Computed values

## LiNiGa2 in No. 225
PBEsol results
lowest optical phonon at the zone centre (negative if imaginary): 164.7 cm⁻¹

## ordered Sn0.3Ge0.3Si0.4 in No. 44, uniaxial strain ∥ [010]: +1.5%
PBEsol+SOC results
calculated band gap: 0.00 eV

## Mo3Co in No. 223
PET-OMat-S (machine-learned potential) results
bulk modulus: 241 GPa

## Cs4AlVP4 in I222
LDA results
formation energy: -0.56 eV/atom

## PbGeCSi in No. 156, (0001) biaxial strain, ε = -3.6%
B3PW91 results
remark: doubtful: the step to a band edge, which was taken from another method's bands, may not hold here
calculated band gap: 0.37 eV

## Mg2SnGeN4 in No. 7, (001) biaxial strain, ε = +1%
HSE06@PBE results
calculated smallest direct gap: 2.949 eV

## ordered Sn0.25Ge1.75Pb in No. 156
PET-MAD-S 1.6 (machine-learned potential) results
shear modulus (Hill average): 21.29 GPa
Young's modulus (Hill average): 55.54 GPa
elastic constant C11: 75.40 GPa
elastic constant C12: 33.25 GPa
elastic constant C13: 29.83 GPa
elastic constant C33: 90.11 GPa

## γ-GaSe in R3m
PET-MAD-S 1.6+D3(BJ) (machine-learned potential) results
volume: 24.4 Å³/atom
lab value: GaSe (P63/mmc): volume = 24.13 Å³/atom (diffraction)

## ordered Hf0.125Ti0.875Si in No. 6, uniaxial strain ∥ [010]: -0.5%
PBEsol results
density of states within about 0.4 eV of the Fermi level: 0.389 states/eV per atom
energy relative to the unstrained cell: 0.295 meV/atom
uniaxial stress, positive in tension: -1.046 GPa

## ordered Hf0.5Zr0.5O2 in No. 166, under 4.5 GPa
SCAN results
volume: 10.6 Å³/atom

## 1T-platinum disulfide, (0001) biaxial strain, ε = -2.4%
GW (G0W0@LDA) results
calculated band gap: 1.10 eV
lab value: unstrained PtS2 (P-3m1): band gap = 0.95 eV

## ordered AlP0.5As0.5 in No. 156, +3.6% equibiaxial strain in (0001), other strain components zero
GW (G0W0@LDA) results
calculated band gap: 1.79 eV

## AgAl in R-3m
RPBE results
density of states within about 0.2 eV of the Fermi level: 0.349 states/eV per atom
mean Fermi velocity: 10.27 10⁵ m/s

## Ti8CN3 in No. 21, under 4 GPa
LDA results
volume: 12.0 Å³/atom

## SnSi3O8 in C2/m
PBEsol results
remark: without LO-TO splitting
highest zone-center phonon frequency: 870 cm-1

## CaMnF4 in No. 140, (001) biaxial strain, ε = +2.4%
PBE results
net magnetic moment: 0.83 μB/atom